Simulation summary

Within PBEsol, tetragonal SrTiO<sub>3</sub> is found to have a unit-cell parameter a of 5.487 Å and a unit-cell edge length c of 7.809 Å. As measured, it has a = 5.507, c = 7.796 Å (50 K).
Within r2SCAN, the Ti-Ni compound TiNi<sub>8</sub> (I4/mmm) is found to have a unit-cell parameter a of 7.475 Å, a unit-cell edge length c of 3.514 Å, a density ρ of 8.752 g/cm³, a ⟨d<sub>NN</sub>⟩ of 2.465 Å and a shortest interatomic distance of 2.460 Å.
Ta substituting for Sc in ScRhPt2 (P4/mmm) (1 in 8) was studied in r2SCAN, where its unit-cell parameter a equals 3.919 Å, its unit-cell edge length c equals 3.998 Å, its ⟨d⟩ from the doped site to its 12 NNs equals 2.758 Å and its ΔV<sub>atom</sub>/V<sub>atom</sub> equals -0.302 %.
Within r2SCAN, Si<sub>Al</sub> (site 1 of 2) in GaAl<sub>3</sub>As<sub>4</sub> (gallium aluminum arsenide) (I-42m) (1 in 15) is found to have a unit-cell parameter a of 5.663 Å, a unit-cell edge length c of 11.34 Å, a ⟨d⟩ from the doped site to its 4 NNs of 2.388 Å and a ΔV<sub>atom</sub>/V<sub>atom</sub> of -0.515 %.